In the lab, O4TaY (P2/c) shows an optical gap of 5.1 eV (at an unstated temperature, from absorption and luminescence, on a powder).
Task: estimate the r²SCAN0 result for O₄TaY in Cmmm, orthorhombic.
Answer: calculated band-gap energy 5.35 eV

Task: estimate the GGA-PBEsol result for delafossite AgLuO₂ in R-3m, rhombohedral (+1% uniaxial strain along [11-20]).
Answer: energy difference ΔE with respect to the unstrained lattice 0.610 meV/atom and uniaxial stress σ (positive in tension) 1.468 GPa